DFT results

In experiments on In2O3 (cubic, Ia-3), the band gap is 2.8 eV (direct).
Task: estimate the HSE result for In2O3 (Pnnm).
Answer: calculated direct gap E_g,dir 2.397 eV

In the lab, CdIn2S4 (phase not stated) shows a smallest direct gap of 2.65 eV (77 K, photovoltaic effect).
Q: What does LAK give for CdIn2S4 (I-4)?
A: The calculated direct gap E_g,dir is 2.369 eV.

Task: estimate the vdW-DF3-opt2 result for ordered YSc0.5Al0.5N2 (Pmmm).
Answer: calculated direct gap E_g,dir 0.408 eV

Task: estimate the OFR2 result for perovskite KMgF3 (Pm-3m) (+3.38% shear strain between [001] and [110]).
Answer: calculated direct gap E_g,dir 7.722 eV

Task: estimate the r²SCAN result for GeS2 (P41212).
Answer: calculated direct gap E_g,dir 2.607 eV

Q: What does HSE give for Al3BAs4 (Pmm2)?
A: The calculated direct gap E_g,dir is 1.492 eV.

Q: What does r2SCANh give for ordered Sc0.25Ga0.25Al0.5N (Cmmm)?
A: The calculated direct gap E_g,dir is 3.509 eV.

In the lab, unstrained GeSe (Pnma) shows a smallest direct gap of 1.15 eV (single crystal, room-temperature absorption).
Q: What does r2SCAN+rVV10 give for α-GeSe (-0.5% equibiaxial strain in (001))?
A: The calculated direct gap E_g,dir is 1.027 eV.

Task: estimate the sX-LDA result for PdCs2H2 (I4/mmm).
Answer: calculated direct gap E_g,dir 1.819 eV and harmonic average of the effective mass of holes over crystal directions 1.253 m_e

Task: estimate the HSE06+D3(BJ) result for WMo3S8 (P-6m2).
Answer: calculated direct gap E_g,dir 2.112 eV, harmonic average of the effective mass of holes over crystal directions 0.618 m_e, Hill shear modulus 57.49 GPa, E_VRH 137.6 GPa, C11 274.3 GPa and C12 63.45 GPa

Q: What does HSE give for AlAgSSe (I212121)?
A: The calculated direct gap E_g,dir is 2.748 eV and the harmonic average of the effective mass of holes over crystal directions is 1.029 m_e.

Task: estimate the HSE result for YGaAl3N5 (Imm2).
Answer: calculated direct gap E_g,dir 3.285 eV

Task: estimate the r2SCAN+D3(BJ) result for ScTaO4 (P21/c).
Answer: calculated direct gap E_g,dir 3.167 eV

Task: estimate the HSE result for ordered Na2S0.5Se0.5 (P4/mmm).
Answer: calculated direct gap E_g,dir 3.228 eV

Q: What does LDA (VWN) give for ordered Sn0.5Si0.5O2 (Cmmm) (applied [001]–[010] shear of +3%)?
A: The calculated direct gap E_g,dir is 2.132 eV.

Task: estimate the r2SCAN50 result for K2Na2PbO4 (C2/m).
Answer: calculated direct gap E_g,dir 5.122 eV